First-principles data

[DD-PBE0] h-BN (space group P63/mmc), +1.5% shear strain between [0001] and [1-100]: theoretical energy band gap = 6.35 eV [lab value: unstrained BN (hexagonal, P63/mmc): band gap 5.96 eV (indirect)]
[HSE] trigonal ordered ZnSe0.125Te0.875 (space group #156), -1% isotropic strain within the (10-10) plane: theoretical energy band gap = 1.63 eV
[HSE] monoclinic Sn5SiO12 (space group #8): theoretical energy band gap = 3.25 eV
[rSCAN] cubic ordered Hf0.75Ti0.25RhP (space group #215): theoretical energy band gap = 1.32 eV
[HSE] BeO (space group P42/mnm), +1.2% biaxial strain in the (100) plane: theoretical energy band gap = 8.88 eV [lab value: unstrained BeO (wurtzite, P63mc): band gap 10.6 eV]
[LAK] rhombohedral HgZrTe2 (space group #166), keeping the ZrHgSe2 lattice: theoretical energy band gap = 0.00 eV
[HSE06+D3(BJ)] triclinic NbTe2Br2 (space group #2): theoretical energy band gap = 1.01 eV
[HSE] rhombohedral ordered Al0.25Sc0.25In0.5N (space group #166): theoretical energy band gap = 2.92 eV